{"formula": "Cs4GePbZn2", "sg": "No. 38", "xc": "DFT-r2SCAN", "cell volume per atom [Å^3/atom]": 41.9}
{"formula": "CoGa3Ge2La3", "sg": "No. 189", "xc": "DFT-r2SCAN", "m(Co) [Bohr magnetons]": 0.90}
{"formula": "H2I3K3", "sg": "No. 12", "xc": "r2SCAN+rVV10", "DOS effective mass md* of the conduction band [mₑ]": 0.58, "conduction band effective density of states Nc at 300 K [cm⁻³]": 1.1e+19, "energy offset of the second conduction band from the first [eV]": 0.44, "mh [mₑ]": 2.5, "density of states effective mass of holes [mₑ]": 3.1, "valence-band effective DOS at 300 K [cm⁻³]": 1.4e+20}
{"formula": "CrO6Ta2", "sg": "No. 12", "xc": "r2SCAN+U", "cell volume per atom [Å^3/atom]": 12.5, "experiment": "CrO6Ta2 (P21/c): volume 11.64 Å³/atom (diffraction)"}
{"formula": "Na3SnSiO4(BO3)", "sg": "P21/m", "xc": "DFT-r2SCAN", "energy above hull (E_hull) [meV atom⁻¹]": 0.0, "cohesive energy [eV/atom]": 5.23, "ρ [g/cm^3]": 3.55, "energy of formation including the spin-orbit interaction [eV/atom]": -2.363}
{"formula": "Cu2MnO5", "sg": "No. 2", "xc": "r2SCAN+U shifted to the HSE06 gap", "calculated absorption threshold measured from the band-gap energy [eV]": 0.03, "threshold energy for direct absorption of 10 per micrometer [eV]": 1.39, "optical absorption coefficient for vertical transitions at a wavelength of 589 nm [per μm]": 40, "ideal solar conversion efficiency of a 0.5 micron thick PV cell without phonon-assisted absorption [%]": 32.6}
{"formula": "Al(OH)3", "sg": "P212121", "xc": "DFT-r2SCAN", "main component Vzz of the EFG tensor at Al [×10²¹ V/m²]": 0.65, "(Vxx − Vyy)/Vzz at the Al site": 0.70, "magnitude of the Al quadrupole coupling constant [MHz]": 2.29, "highest pure quadrupole resonance frequency of aluminum [MHz]": 0.638}
{"formula": "Li3Sr2HgSb4", "sg": "P-4m2", "xc": "r2SCAN+rVV10", "main component Vzz of the EFG tensor at Sr [×10²¹ V/m²]": -1.59, "(Vxx − Vyy)/Vzz at the Sr site": 0.98, "magnitude of the Sr quadrupole coupling constant [MHz]": 11.7, "highest pure quadrupole resonance frequency of strontium [MHz]": 1.79}
{"formula": "AuHfPdTi", "sg": "No. 99", "xc": "DFT-r2SCAN", "⟨q_Bader⟩(Hf) [e]": 0.99, "⟨q_Bader⟩(Ti) [e]": 1.02, "⟨q_Bader⟩(Pd) [e]": -0.94, "⟨q_Bader⟩(Au) [e]": -1.07}
{"formula": "CaCs2H6Ru", "sg": "No. 164", "xc": "DFT-r2SCAN", "cesium 5p occupation number per atom": 6.0, "mean energy of the filled cesium 5p states measured from the valence band edge [eV]": -9.11, "ruthenium 4d occupation number per atom": 7.7, "mean energy of the filled ruthenium 4d states measured from the valence band edge [eV]": -1.02, "hydrogen 1s occupation number per atom": 1.4, "mean energy of the filled hydrogen 1s states measured from the valence band edge [eV]": -2.98}
{"formula": "HfFe2Al10", "sg": "Cmcm", "xc": "DFT-r2SCAN", "incompressibility [GPa]": 129}
{"formula": "NpMn2Si2", "sg": "I4/mmm", "xc": "DFT-r2SCAN", "⟨q_Bader⟩(Np) [e]": 1.38, "⟨q_Bader⟩(Mn) [e]": 0.32, "⟨q_Bader⟩(Si) [e]": -1.00}
{"formula": "Ag3Sn", "sg": "No. 221", "xc": "DFT-r2SCAN", "calculated electronic band gap [eV]": 0.00, "experiment": "Ag3Sn (Pmmn): band gap 0 eV (a metal, no gap)"}
{"formula": "AsLiOPu", "sg": "No. 129", "xc": "DFT-r2SCAN", "Pu spin moment magnitude (with SOC) [Bohr magnetons]": 3.69, "As spin moment magnitude (with SOC) [Bohr magnetons]": 0.15, "total spin magnetic moment with spin-orbit coupling [μB per formula unit]": 3.92}
{"formula": "GeS4Te4V4", "sg": "No. 216", "xc": "DFT-r2SCAN", "modulus of rigidity [GPa]": 28.5, "Young's modulus [GPa]": 69.3, "Poisson's coefficient ν": 0.21, "ρ [g/cm^3]": 4.86, "K [GPa]": 40.4, "universal anisotropy factor AU": 0.41}
{"formula": "NaCuZrSe2S", "sg": "C2/m", "xc": "r2SCAN + SOC", "SOC-induced valence-band spin splitting [meV]": 0.00, "valence-band spin-splitting constant [eV Å]": 0.00, "magnitude of the conduction-band spin splitting [meV]": 0.00, "spin-splitting parameter α of the conduction band [eV Å]": 0.00}
{"formula": "Eu4Cl9", "sg": "C2/c", "xc": "r2SCAN+rVV10", "formation enthalpy [eV/atom]": -2.82}
{"formula": "TaNb6W", "sg": "P4/mmm", "xc": "DFT-r2SCAN", "tantalum 5d density of states at the Fermi energy per eV per tantalum atom": 1.15, "niobium 4d density of states at the Fermi energy per eV per niobium atom": 1.05, "tungsten 5d density of states at the Fermi energy per eV per tungsten atom": 0.79}
{"formula": "Cl2I2STl6", "sg": "No. 12", "xc": "r2SCAN+rVV10", "main component Vzz of the EFG tensor at S [×10²¹ V/m²]": 4.62, "(Vxx − Vyy)/Vzz at the S site": 0.13, "magnitude of the S quadrupole coupling constant [MHz]": 7.76, "highest pure quadrupole resonance frequency of sulfur [MHz]": 3.89, "main component Vzz of the EFG tensor at I [×10²¹ V/m²]": -7.91, "(Vxx − Vyy)/Vzz at the I site": 0.87}
{"formula": "Sr3Al4O9", "sg": "P-1", "xc": "GW (G0W0 from r2SCAN)", "calculated electronic band gap [eV]": 6.74}
{"formula": "C5H8O3", "sg": "C2/c", "xc": "r2SCAN + SOC", "SOC-induced valence-band spin splitting [meV]": 0.00, "valence-band spin-splitting constant [eV Å]": 0.00, "magnitude of the conduction-band spin splitting [meV]": 0.00, "spin-splitting parameter α of the conduction band [eV Å]": 0.00}
{"formula": "Br6CaPuRb", "sg": "No. 163", "xc": "r2SCAN+rVV10", "DOS effective mass md* of the conduction band [mₑ]": 13, "conduction band effective density of states Nc at 300 K [cm⁻³]": 1.2e+21, "energy offset of the next same-spin conduction band [eV]": 0.00, "separation between Ec↑ and Ec↓ [eV]": 1.68, "density of states effective mass of holes [mₑ]": 22, "valence-band effective DOS at 300 K [cm⁻³]": 2.6e+21}
{"formula": "Zr4ZnGaN2", "sg": "P-6m2", "xc": "DFT-r2SCAN", "unscreened free-carrier plasma energy ħω_p [eV]": 2.86, "minimum Drude plasma frequency over polarization directions [eV]": 2.36, "lowest volume plasmon energy Ep [eV]": 15.34, "fraction of incident sunlight absorbed by an opaque specimen [%]": 43, "VLT (10 nm film) [%]": 24, "spectral width of the indefinite-permittivity range [eV]": 0.00}
{"formula": "CaNi2Zn2", "sg": "No. 139", "xc": "DFT-r2SCAN", "cell volume per atom [Å^3/atom]": 16.2}